{"formula": "BaMn2SnO6", "sg": "P4/mmm", "case": "at a pressure of 6 GPa", "xc": "DFT-PBEsol", "lattice constant a [Å]": 3.807, "lattice constant c [Å]": 7.554, "density [g/cm³]": 7.005, "mean distance to the nearest neighbour [Å]": 2.039, "shortest distance from O to its first shell of neighbours [Å]": 1.855, "longest distance from O to its first shell of neighbours [Å]": 1.922}
{"formula": "scheelite SrWO4", "sg": "I41/a", "xc": "rev-vdW-DF2", "computed band gap [eV]": 4.5}
{"formula": "TiWN2", "sg": "R-3m", "xc": "MACE-MPA-0 (machine-learned potential)", "volume [Å³/atom]": 10}
{"formula": "NaTlO", "sg": "P63mc", "case": "(0001)-plane biaxial strain: -0.5%", "xc": "PET-OMat-S (machine-learned potential)", "volume [Å³/atom]": 21}
{"formula": "ZrNbNi2", "sg": "Pm", "xc": "PET-OMat-S (machine-learned potential)", "shear modulus (Hill average) [GPa]": 46.48, "Young's modulus (Hill average) [GPa]": 127.0, "Poisson's ratio (Hill average)": 0.366, "longitudinal speed of sound in a polycrystal [km/s]": 5.256, "transverse speed of sound in a polycrystal [km/s]": 2.415, "elastic Debye temperature [K]": 323.5}
{"formula": "beta-Ge3N4", "sg": "P63/m", "case": "relaxed from P63/m", "xc": "DFT (LDA)", "volume [Å³/atom]": 12}
{"formula": "KNaO", "sg": "F-43m", "xc": "DFT-PBE", "volume [Å³/atom]": 19}
{"formula": "Ta3V3GaGe", "sg": "R3", "xc": "DFT-PBEsol", "volume [Å³/atom]": 15}
{"formula": "InAlO3", "sg": "R3c", "case": "+2% equibiaxial strain in (0001), other strain components zero", "xc": "DFT (LDA)", "energy relative to the unstrained cell [meV/atom]": 13.21, "mean in-plane stress, positive in tension [GPa]": 10.16}
{"formula": "TiSi", "sg": "Fm-3m", "xc": "DFT-PBE", "density of states within about 0.2 eV of the Fermi level [states/eV per atom]": 0.304, "mean Fermi velocity [10⁵ m/s]": 3.407}
{"formula": "fluoroperovskite CsCaF3", "xc": "DFT (r2SCAN)", "static permittivity": 8}
{"formula": "Ga3PAsSb", "sg": "Cm", "xc": "MACE-MPA-0 (machine-learned potential)", "remark": "without LO-TO splitting", "top optical phonon [cm-1]": 338}
{"formula": "ordered InSe0.75S0.25", "sg": "P3m1", "xc": "rev-vdW-DF2", "computed band gap [eV]": 0.2}
{"formula": "SiO2", "sg": "Pna21", "case": "+1.6% uniaxial strain parallel to [001]", "xc": "optB88-vdW", "energy relative to the unstrained cell [meV/atom]": 0.767, "uniaxial stress, positive in tension [GPa]": 1.194}
{"formula": "Ca2PbZrO6", "sg": "Fm-3m", "xc": "MACE-MPA-0 (machine-learned potential)", "lowest optical phonon at the zone centre (negative if imaginary) [cm⁻¹]": -238.6}
{"formula": "Ba2H3NO6", "sg": "P-62m", "case": "-1% uniaxial strain parallel to [0001]", "xc": "DFT (r2SCAN)", "volume [Å³/atom]": 13, "experimental value": "unstrained Ba2H3NO6 (P-62m): volume = 13.09 Å³/atom (150 K, diffraction)"}